| Crystal | Symmetry | Method | Result | experiment |
|---|---|---|---|---|
| hexagonal W$_{2}$TiO$_{6}$ | P-6m2, hexagonal | HSE06 | calculated electronic band gap 0.00 eV | - |
| hexagonal LiH (lithium hydride) | P6$_{3}$/mmc, hexagonal | optB88-vdW | V/N 9.6 Å^3/atom | LiH (Fm-3m): volume = 8.16 Å³/atom (diffraction) |